Simulation summary

formula, space group, system, expt., functional, remark, highest optical phonon frequency at Γ [1/cm]
Ti2CdPb, Pmmm, +1.5% (001) biaxial strain, -, PET-OMAD-S (machine-learned potential), without LO-TO splitting, 209
α-Sc, -, at 3 GPa, Sc (P63/mmc) at ambient pressure: highest zone-centre phonon 230.5 cm⁻¹ (inelastic neutron scattering), PBEsol, without LO-TO splitting, 254
Na6CdBr8, Fm-3m, -, -, PET-OMAD-S (machine-learned potential), without LO-TO splitting, 199
CuAu-ordered In0.5Ga0.5Sb, -, -, -, LDA, without LO-TO splitting, 206
Pb2HfZrO6, P4/mmm, -, -, MACE-MPA-0 (machine-learned potential), without LO-TO splitting, 740
ScNbC2, R-3m, -, -, MACE-MPA-0 (machine-learned potential), without LO-TO splitting, 642
NbReS4, P-6m2, -, -, r²SCAN+rVV10, without LO-TO splitting, 414
GaSbSe3, Immm, -, -, MACE-MPA-0 (machine-learned potential), without LO-TO splitting, 152
InScO3, R-3, -, -, MACE-MPA-0 (machine-learned potential), without LO-TO splitting, 594
Ca2ZrTiO6, P4mm, -, -, PBE, without LO-TO splitting, 794
MgAgSb, F-43m, -, -, PBEsol, without LO-TO splitting, 180
KAsO2, R-3m, -, -, PBE, without LO-TO splitting, 428